crystal; space group; case; expt.; theory; work function [eV]
Y2MgGe2(111) surface; Cmmm; -; -; DFT (r2SCAN); 3.75
B2 CaCd(111) surface; Pm-3m; -; -; DFT (r2SCAN); 2.93
SrRh3Sb2(11-3) surface; C2/m; -; -; DFT (PBEsol); 4.04
Ti5Sn2N3(01-15) surface; R-3m; -; -; DFT (r2SCAN); 3.78
Fe4Rh3(01-12) surface; R-3m; -; -; DFT (r2SCAN); 4.12
Mg2RuZn3(21-31) surface; R-3m; -; -; DFT (r2SCAN); 3.97
SrCu(110) surface; Pm-3m; -; -; r2SCAN+rVV10; 2.70
Sc2Ti3Ge4(100) surface; P2_1/c; -; -; DFT (r2SCAN); 4.80
Fe3Ir8(103) surface; C2/m; -; -; DFT (r2SCAN); 4.69
Rb2MnO4(101) surface; Pnma; -; -; DFT (r2SCAN); 3.99
Ti4Nb3Mo2(023) surface; P-1; -; -; DFT (PBEsol); 4.58
Hf2CuAs(10-1) surface; P2_1/m; -; -; DFT (r2SCAN); 4.26
ZrTiPd(102) surface; P4/nmm; -; -; r2SCAN+rVV10; 3.80
Zr2CuGe2(20-1) surface; C2/m; -; -; DFT (r2SCAN); 4.44
Y2Zn3; Cmcm; (170) surface; -; DFT (r2SCAN); 3.60
Ca3Pt2Bi3(041) surface; Cmcm; -; -; DFT (r2SCAN); 3.27
Ag26HgF27(100) surface; Fm-3m; -; -; DFT (r2SCAN); 4.87
pilsenite (Bi4Te3); -; (10-14) facet; -; r2SCAN+rVV10; 4.38
Ta3NbC4(201) surface; Cmmm; -; -; DFT (r2SCAN); 3.57
orthorhombic IrSi(011) surface; -; -; IrSi (Pnma): work function 5.08 eV (photoemission in UHV); DFT (r2SCAN); 4.83
CoRu; Pmma; (111) surface; -; DFT (r2SCAN); 4.86
MgRuGe; Pnma; (201) surface; -; r2SCAN+rVV10; 4.17
Ni8Si2P(40-1) surface; C2/m; treated as non-magnetic; -; DFT (r2SCAN); 4.48
LaFe2Si2(103) surface; I4/mmm; -; -; DFT (r2SCAN); 3.65
CaAu2Si; Cmcm; (150) surface; -; DFT (r2SCAN); 4.06
SrPd2Bi2; P21/m; (010) surface; -; r2SCAN+rVV10; 3.98
CaPt4Ga2(310) surface; P4_2/mnm; -; -; DFT (PBEsol); 4.32
SmRh3Si2; P6/mmm; (30-31) surface; -; DFT (r2SCAN); 4.13
PdAu3; I4/mmm; (111) surface; -; RPBE; 4.92
ScZr5N4(11-2) surface; C2/m; -; -; DFT (r2SCAN); 3.15
HfTiN2(10-17) surface; R-3m; -; -; r2SCAN+rVV10; 2.92
Zr9C4O2(20-3) surface; C2/m; -; -; DFT (r2SCAN); 3.44